| Crystal | Space group | Functional | Remark | Total magnetic moment per atom [μB per atom] | expt. |
|---|---|---|---|---|---|
| LiHg2AlO4 | Pc, No. 7 | r²SCAN | - | 0.00 | - |
| Tl2Ti4O9 | P-1 | r²SCAN+rVV10 | - | 0.00 | - |
| TaMoB2 | C2/m, No. 12 | GGA-PBEsol | - | 0.00 | - |
| KGaTi3O8 | P2/m, No. 10 | r²SCAN | - | 0.00 | - |
| CaCrO3 | Pnma | r²SCAN | - | 0.00 | - |
| CoO2 | I41/amd, No. 141 | r²SCAN+U | - | 0.00 | - |
| ordered Ba0.5Sr0.5O2 | P21/m, No. 11 | r²SCAN+rVV10 | - | 0.00 | - |
| AlIrV2O8 | C2/m, No. 12 | r²SCAN+U | - | 0.00 | - |
| Ca2YAgHg2O6 | P21/m, No. 11 | r²SCAN | - | 0.00 | - |
| MnN | R-3c, No. 167 | r²SCAN | - | 0.00 | - |
| Co2Mn4O11 | C2/c | r²SCAN+U | - | 0.00 | - |
| double perovskite Lu2CoMnO6 | - | HSE | - | 0.60 | saturation moment per atom 0.6 μB (monoclinic double perovskite, ceramic, in a saturating field, 0.5 K, pulsed-field extraction magnetometry) |
| Ba4Cu3O6F2 | I4/mmm, No. 139 | r²SCAN+U | - | 0.00 | - |
| Cs2PtTe3 | P21/m | r²SCAN+rVV10 | - | 0.00 | - |
| TiNi15Si4 | P4/mmm, No. 123 | r²SCAN | - | 0.00 | - |
| RhCuBe2 | P4/mmm, No. 123 | r²SCAN | - | 0.00 | - |
| Ag2SnSe3 | Cc, No. 9 | r²SCAN | - | 0.00 | - |
| ReBr3 | P21/m | r²SCAN+rVV10 | - | 0.00 | - |
| Hf3InGaB3 | P321, No. 150 | r²SCAN | - | 0.00 | - |
| Zn2GaF7 | P-1, No. 2 | r²SCAN | - | 0.00 | - |
| Ir4B3 | Immm | r²SCAN | - | 0.00 | - |
| Ta6SeS2 | Pmmn, No. 59 | r²SCAN+rVV10 | - | 0.00 | - |
| Mg17Co3O20 | I4/m, No. 87 | HSE | - | 0.00 | - |
| BaTiSb2 | I-42d, No. 122 | HSE06+D3 | - | 0.00 | - |
| La2Mo2O9 | P1, No. 1 | HSE | - | 0.00 | - |
| CuSi2O4(OH) | P-1 | r²SCAN+U+rVV10 | - | 0.00 | - |
| InSn2S4 | Cmmm | r²SCAN | - | 0.00 | - |
| Ni10Ge2BTe3 | Amm2 | r²SCAN | the magnetic order is undecided | 0.06 | - |
| Li2WO4·H2O | Ama2, No. 40 | r²SCAN | - | 0.00 | - |
| Cs2LiCeF6 | Fm-3m, No. 225 | r²SCAN+U | the magnetic order is undecided | 0.10 | - |
| Na3LiGa3Ge3O12(OH) | R3c, No. 161 | r²SCAN | - | 0.00 | - |
| CaYGa4 | P6/mmm, No. 191 | r²SCAN | - | 0.00 | - |